DFT results

At the HISS level, CaO (space group P63/mmc) (+0.75% biaxial strain in the (0001) plane) shows a calculated bandgap energy of 5.6 eV. In the lab, unstrained CaO (rocksalt, Fm-3m) shows a band gap of 6.9 eV. At the DFT (r2SCAN) level, rock salt magnesium selenide (pressure: 3 GPa) shows a calculated bandgap energy of 2.5 eV. In the lab, MgSe (zinc blende, F-43m) at ambient pressure shows a band gap of 4.05 eV (300 K). At the DFT-LDA level, orthorhombic silver orthothiophosphate (Ag3PS4) (space group Pmn21, No. 31) (+1% biaxial strain parallel to (001)) shows a calculated bandgap energy of 1.1 eV. In the lab, unstrained Ag3PS4 (Pmn21) shows a band gap of 2.43 eV (powder, diffuse reflectance). At the DFT (r2SCAN) level, orthorhombic CsH2I (space group Pmmn, No. 59) shows a calculated bandgap energy of 4.8 eV. According to r2SCANh, trigonal barium magnesium tantalum oxide (Ba3MgTa2O9) (space group P-3m1, No. 164) has a calculated bandgap energy of 4.8 eV. At the DFT (PBEsol) level, tetragonal Ti5WSb2 (space group P-4m2, No. 115) shows a calculated bandgap energy of 0.0 eV. At the r2SCAN+SOC level, rhombohedral GaAl4PSb4 (space group R3m, No. 160) (+3% biaxial strain parallel to (0001)) shows a calculated bandgap energy of 0.2 eV. According to hybrid DFT (HSE06), monoclinic MgLa2TiO6 (space group C2/m, No. 12) (ε_[001] = +2.4%, uniaxial) has a calculated bandgap energy of 4.8 eV. At the N12 level, rhombohedral CdZn2In2O6 (space group R3m, No. 160) shows a calculated bandgap energy of 0.9 eV. According to DFT (r2SCAN), orthorhombic AlBNP (space group Pmm2, No. 25) (ε_[001] = -1.2%, uniaxial) has a calculated bandgap energy of 0.0 eV. At the SCAN+rVV10 level, trigonal RbCdBiI6 (space group P312, No. 149) (pressure: 6 GPa) shows a calculated bandgap energy of 2.6 eV. At the hybrid DFT (HSE06) level, rhombohedral InGa3P3As (space group R3m, No. 160) (-1.5% biaxial strain parallel to (0001)) shows a calculated bandgap energy of 1.2 eV. At the hybrid DFT (HSE06) level, chalcopyrite CuInS2 (space group I-42d) shows a calculated bandgap energy of 1.3 eV. In experiments on it, the band gap is 1.55 eV (chalcopyrite, single crystal, optical absorption). At the vdW-DF level, tetragonal ScAlN2 (space group P4/nmm, No. 129) shows a calculated bandgap energy of 0.3 eV. At the r2SCAN0 level, tetragonal SrNbNO2 (space group I4cm, No. 108) (ε_[110] = -1%, uniaxial) shows a calculated bandgap energy of 3.9 eV. In the lab, unstrained SrNbNO2 (alloy, I4/mcm) shows a band gap of 1.9 eV (optical absorption edge). According to DFT (r2SCAN), orthorhombic manganese diantimonide (MnSb2) (space group Pnnm, No. 58) has a calculated bandgap energy of 0.0 eV. At the optB88-vdW level, Rh2O3(II)-type diindium trioxide (ε_[010] = +0.75%, uniaxial) shows a calculated bandgap energy of 1.0 eV. Measurements on unstrained In2O3 (cubic bixbyite, Ia-3) find a band gap of 2.9 eV (indirect). At the HISS level, monoclinic PNO2F6 (space group C2/m, No. 12) (pressure: 3 GPa) shows a calculated bandgap energy of 7.1 eV. According to hybrid DFT (HSE06), spinel CdAl2O4 (space group Fd-3m) has a calculated bandgap energy of 4.5 eV. According to SCAN+rVV10, CuSnSb (space group P3m1) has a calculated bandgap energy of 0.0 eV. At the SCAN level, MnHfO3 (space group R-3) shows a calculated bandgap energy of 3.2 eV. According to vdW-DF3-opt2, rhombohedral BaPdCdGa (space group R3m, No. 160) (ε_[0001] = +2%, uniaxial) has a calculated bandgap energy of 0.0 eV. At the GW (G0W0 from r2SCAN) level, monoclinic ScSeF (space group C2/m, No. 12) (+2.25% biaxial strain parallel to (001), zero out-of-plane strain) shows a calculated bandgap energy of 3.4 eV. According to HISS, orthorhombic MgSiN2 (space group Pna21) (+2.25% biaxial strain in the (100) plane, other dimensions held) has a calculated bandgap energy of 6.0 eV. As measured, unstrained MgSiN2 (Pna21) has a band gap of 5.6 eV (X-ray emission and absorption). At the CAM-B3LYP level, orthorhombic In4P3Sb (space group Pmm2, No. 25) shows a calculated bandgap energy of 3.2 eV. According to PBEsol+D3, tetragonal Be2SnGeP4 (space group I-4, No. 82) (-1% biaxial strain parallel to (001)) has a calculated bandgap energy of 0.8 eV. At the r2SCAN+rVV10+SOC level, orthorhombic La2Ni2Sn (space group Immm, No. 71) shows a calculated bandgap energy of 0.0 eV. According to DFT (r2SCAN), rhombohedral Sr2Au3Pb (space group R-3m, No. 166) (keeping the Sr2Au3Ge lattice) has a calculated bandgap energy of 0.0 eV. According to rMS-RPBEl, zinc blende gallium mononitride (-3% biaxial strain parallel to (110), zero out-of-plane strain) has a calculated bandgap energy of 2.0 eV. In the lab, unstrained GaN (zincblende, F-43m) shows a band gap of 3.3 eV (0 K). At the DFT (r2SCAN) level, WMoRhCu (space group Pmmm) shows a calculated bandgap energy of 0.0 eV. According to mBJ, TiGeO4 (space group Cmmm) has a calculated bandgap energy of 2.5 eV. At the HSE03 level, hexagonal Sc2InN (space group P63/mmc, No. 194) shows a calculated bandgap energy of 0.0 eV.